DFT results

With HISS, we obtain for the (100) surface of LiVF6 (space group C2/m) (11.3 Å film) a computed band gap of 5.5 eV.
Calculations on arsenic incorporated on the antimony sublattice (AsSb) (site 3 of 7) in Al3Ga2In2Sb7 (space group P1) (substituted fraction x = 1/14) with HSE06 (remark: doubtful: it includes the strain energy of another functional's geometry) yield an energy of substitution of -0.3 eV.
Calculations on a (11-20)-oriented Al2AsBP2 surface (space group P3m1) (3.7 Å thick film) with r2SCAN yield a surface formation energy of 0.7 J m-2.
With LDA, we obtain for Mg3HfNi4 (space group P4/mmm) a density of states within about 0.4 eV of the Fermi energy of 0.601 states/eV per atom.
With r2SCAN, we obtain for a neutral silicon monovacancy (VSi) in Al2CaSi2 (space group P63/mmc) (relative to the pure elements, supercell of 30 atoms) a defect formation energy of 1.9 eV.
With HSE06, we obtain for double perovskite La2MgO6Pt an a of 5.560 Å, a lattice parameter b of 5.652 Å and a cell length c of 9.657 Å. Experiment gives La2MgO6Pt (P21/c) a = 5.592, b = 5.628 Å (diffraction, on the paper's own axes).
With r2SCAN, we obtain for Y3CuAl5 (space group P-62m) a ΔE_f of -0.6 eV atom⁻¹.
With OFR2, we obtain for nitrogen incorporated on the oxygen sublattice (NO) (5-fold site) in Li3O4Ta (space group P2/c) (substituted fraction x = 1/16) (remark: doubtful) a computed widest DOS gap near the Fermi level E_F of 2.928 eV. In experiments on undoped Li3O4Ta (alloy, Fm-3m), the band gap is 4.65 eV.